How well do first-principles methods describe RbMo6Se7 (R-3)?

Volume. Calculations give 24.02 Å³/atom with DFT-r2SCAN. Experiment gives 23.13 Å³/atom (diffraction).